{"compound": "triclinic La3IrGa", "space_group": "P-1, No. 2", "method": "DFT-r2SCAN", "average volume per atom [Å³ per atom]": 29.2}
{"compound": "RbH2BrF8", "space_group": "C2/m", "method": "DFT-r2SCAN", "average volume per atom [Å³ per atom]": 15.4}
{"compound": "rhombohedral MnSc7Br12", "space_group": "R-3, No. 148", "method": "r2SCAN+rVV10", "average volume per atom [Å³ per atom]": 26.2}
{"compound": "orthorhombic DyAsSe", "space_group": "Pnma, No. 62", "method": "DFT-r2SCAN", "average volume per atom [Å³ per atom]": 22.2}
{"compound": "monoclinic Cs2Li2P2Se6", "space_group": "C2/m, No. 12", "method": "r2SCAN+rVV10", "average volume per atom [Å³ per atom]": 29.7}
{"compound": "rhombohedral Mn4Cr3Se8", "space_group": "R-3m, No. 166", "method": "DFT-r2SCAN", "average volume per atom [Å³ per atom]": 21.2}
{"compound": "Ca2Sc2Pb2O", "space_group": "I4/mmm", "method": "DFT-r2SCAN", "average volume per atom [Å³ per atom]": 23.5}
{"compound": "KDyMgCl6", "space_group": "P-31c", "method": "r2SCAN+rVV10", "average volume per atom [Å³ per atom]": 28.4}
{"compound": "tetragonal MoSb", "space_group": "P4/nmm, No. 129", "method": "r2SCAN+rVV10", "average volume per atom [Å³ per atom]": 21.0}
{"compound": "orthorhombic CaPd3Ga5", "space_group": "Cmcm, No. 63", "method": "DFT-r2SCAN", "average volume per atom [Å³ per atom]": 18.3}
{"compound": "tetragonal TbOs2Si2", "space_group": "I4/mmm, No. 139", "method": "DFT-r2SCAN", "average volume per atom [Å³ per atom]": 16.7, "experimental value": "volume = 16.62 Å³/atom (diffraction)"}
{"compound": "La8RhIrPt2", "space_group": "P2/m", "method": "DFT-r2SCAN", "average volume per atom [Å³ per atom]": 33.2}
{"compound": "CaPt3Sn2", "space_group": "P6/mmm", "method": "DFT-r2SCAN", "average volume per atom [Å³ per atom]": 20.5}
{"compound": "cubic Y2Bi2O7", "space_group": "Fd-3m, No. 227", "method": "DFT-r2SCAN", "average volume per atom [Å³ per atom]": 14.4}
{"compound": "monoclinic Rb3ZrTe3", "space_group": "C2/m, No. 12", "method": "r2SCAN+rVV10", "average volume per atom [Å³ per atom]": 43.1}
{"compound": "ZrF4", "space_group": "P21/c", "method": "DFT-r2SCAN", "average volume per atom [Å³ per atom]": 12.0, "experimental value": "ZrF4 (P42/m): volume = 12.04 Å³/atom (293 K, diffraction)"}
{"compound": "orthorhombic YMg5Ni2", "space_group": "Immm, No. 71", "method": "DFT-r2SCAN", "average volume per atom [Å³ per atom]": 19.7}
{"compound": "tetragonal LaRu2AsP", "space_group": "I4mm, No. 107", "method": "DFT-r2SCAN", "average volume per atom [Å³ per atom]": 18.4}
{"compound": "monoclinic Ba3Sn2Ge4", "space_group": "C2/m, No. 12", "method": "DFT-r2SCAN", "average volume per atom [Å³ per atom]": 30.6}
{"compound": "orthorhombic CaIrZn4", "space_group": "Pmma, No. 51", "method": "DFT-r2SCAN", "average volume per atom [Å³ per atom]": 18.1}
{"compound": "orthorhombic LiPd6Be5", "space_group": "Immm, No. 71", "method": "DFT-r2SCAN", "average volume per atom [Å³ per atom]": 11.2}
{"compound": "monoclinic C14H10F2N2O2", "space_group": "P2_1/c, No. 14", "method": "r2SCAN+rVV10", "average volume per atom [Å³ per atom]": 9.4}
{"compound": "ZrCoNi", "space_group": "Imma", "method": "DFT-r2SCAN", "average volume per atom [Å³ per atom]": 13.8}
{"compound": "triclinic C12H11N3O2", "space_group": "P-1, No. 2", "method": "r2SCAN+rVV10", "average volume per atom [Å³ per atom]": 9.2}
{"compound": "tetragonal Sr2RhPd3Sb4", "space_group": "P-4m2, No. 115", "method": "DFT-r2SCAN", "average volume per atom [Å³ per atom]": 23.2}
{"compound": "Ta4NiSi", "space_group": "P4/mcc", "method": "DFT-r2SCAN", "average volume per atom [Å³ per atom]": 15.8}
{"compound": "vacancy-ordered double perovskite Cs2TcCl6", "space_group": "Fm-3m", "method": "r2SCAN+rVV10", "average volume per atom [Å³ per atom]": 29.1}
{"compound": "trigonal NaTlSrF6", "space_group": "P-31c, No. 163", "method": "DFT-r2SCAN", "average volume per atom [Å³ per atom]": 16.5}
{"compound": "tetragonal KCu2InF8", "space_group": "I422, No. 97", "method": "r2SCAN+U", "average volume per atom [Å³ per atom]": 12.9}
{"compound": "monoclinic Sc6AuAs2Se3", "space_group": "C2/m, No. 12", "method": "DFT-r2SCAN", "average volume per atom [Å³ per atom]": 20.7}
{"compound": "monoclinic Ca2PdCl8", "space_group": "C2/m, No. 12", "method": "r2SCAN+rVV10", "average volume per atom [Å³ per atom]": 25.9}
{"compound": "rhombohedral LaRhIr2Ga4", "space_group": "R-3m, No. 166", "method": "DFT-r2SCAN", "average volume per atom [Å³ per atom]": 17.3}